r2SCAN gives Nd16C2O23 (space group P1, triclinic) a B0 of 126 GPa.

r2SCAN predicts that MnAl2O5 (space group Cmcm, orthorhombic) has a mass density of 4.02 g/cm³, an energy above the convex hull of competing phases of 50 meV per atom and an atomisation energy per atom of 5.85 eV atom⁻¹.

r2SCAN predicts that Ni2In3 (space group P-3m1, trigonal) has a formation enthalpy of -0.22 eV atom⁻¹. In the lab, it shows a formation enthalpy of -104 kJ/mol (at 298 K).

HSE06 predicts that NaBaZrSbO6 (space group P4/nmm, tetragonal) has a calculated smallest direct band-gap energy Eg,dir of 5.24 eV.

r2SCAN gives Na3CuCdMo3O12 (space group Ia-3, cubic) a formation enthalpy of -1.98 eV atom⁻¹.

r2SCAN predicts that RbAuSn15Te15 (space group P1) (remark: without spin-orbit coupling) has a calculated band-gap energy of 0.13 eV.

r2SCAN gives a LaZr3N4(100) slab (space group Pm-3m, cubic) an E_surf of 0.67 J m-2.

r²SCAN+U+rVV10 gives a V2W2O11(1-10) slab (space group P-1, triclinic) an E_surf of 0.43 J m-2.

r²SCANh predicts that La15MoO16Se4S8 (space group Pmm2, orthorhombic) (remark: the magnetic order is undecided) has a magnetization M of 0.07 μB per atom.

r2SCAN gives Nb4Sn2C3 (space group P-3m1) a formation enthalpy of -0.46 eV atom⁻¹.

r2SCAN predicts that NaNbN2 (space group R32, rhombohedral) has a calculated band-gap energy of 1.89 eV.

r2SCAN predicts that the (100) surface of cubic perovskite SrTaO3 (space group Pm-3m) has a work function Φ of 2.47 eV.

r²SCAN+rVV10 predicts that CdS (space group P6_3/mmc, hexagonal) has a calculated band-gap energy of 1.29 eV. In experiments on CdS (phase not stated), the band gap is 2.43 eV (298 K, direct, bulk value).

r2SCAN gives CoRu3Si4 (space group Im-3m, cubic) a magnetization M of 0.12 μB per atom.

r2SCAN gives the (111) surface of MgSi2O5 (space group Pnna) an E_surf of 1.25 J m-2.

r2SCAN predicts that MnP-type PdSn has a formation enthalpy of -0.50 eV atom⁻¹.

r²SCAN+rVV10 gives Ti6ZnSb (space group P-6m2, hexagonal) (remark: the magnetic order is undecided) a magnetization M of 0.00 μB per atom.

r2SCAN gives Ti5CN3 (space group R3m, rhombohedral) a calculated band-gap energy of 0.00 eV.

HSE06 predicts that LuIn3O6 (space group R32, rhombohedral) has a calculated band-gap energy of 3.04 eV.

HSE06 gives Mg3Be8Al6Ge2N16 (space group P-3m1) a min[E_CB2(k) − E_CB1(k)] for k near the CBM (HSE06, up to 5 eV) of 0.25 eV.

r2SCAN predicts that RuC (space group F-43m) has a mass density of 8.08 g/cm³, an energy above the convex hull of competing phases of 367 meV per atom and an atomisation energy per atom of 6.58 eV atom⁻¹.

r²SCAN+rVV10 gives a Cu3Sn(30-31) slab (space group P6_3/mmc, hexagonal) a work function Φ of 4.62 eV.

r2SCAN gives FeCo3 (space group Pm-3m) a magnetization M of 2.04 μB per atom.

r²SCAN+rVV10 predicts that ordered HgTe0.75S0.25 (space group P-4m2, tetragonal) has a calculated band-gap energy of 0.00 eV.

optB86b-vdW predicts that TaTeS (space group R-3m, rhombohedral) (spin-restricted) has a formation enthalpy of -0.69 eV atom⁻¹.

r2SCAN predicts that Pb(CO3)2 (space group R-3) has a mass density of 4.80 g/cm³, an energy above the convex hull of competing phases of 96 meV per atom and an atomisation energy per atom of 5.09 eV atom⁻¹.

r2SCAN predicts that a neutral Zn vacancy in BiZnAsO6 (space group P-31c) has a net magnetic moment of the vacancy supercell relative to the pristine supercell of 0.00 μB.

r2SCAN gives RhIrO4 (space group Cmmm, orthorhombic) a magnetization M of 0.00 μB per atom.

r2SCAN predicts that Hf7Al3B20 (space group P-6m2, hexagonal) has a formation enthalpy of -0.72 eV atom⁻¹.

a calculation of effective masses (r²SCAN on HSE06's structure, without spin-orbit coupling) predicts that SrO (space group P6_3/mmc, hexagonal) has a m*_DOS,e of 0.42 m_e, a DOS effective mass md* for holes of 2.28 m_e, an average hole effective mass of 1.14 m_e, a smallest vertical gap to the next band up among states near the conduction band edge of 3.59 eV, a minimum directional electron effective mass of 0.38 m_e and a heaviest principal electron mass of 0.53 m_e. As measured, SrO (Fm-3m) has an electron mass of 0.77 m_e (polaron, Hall mobility).

r2SCAN predicts that a Tb6ThSe8(100) slab (space group Fm-3m, cubic) (slab: large) has a r2SCAN Ead(OH) of -2.48 eV.

r²SCAN+rVV10 gives the (10-3) surface of Mg2Cd5Zn2S9 (space group C2) an E_vac − E_VBM of 6.39 eV.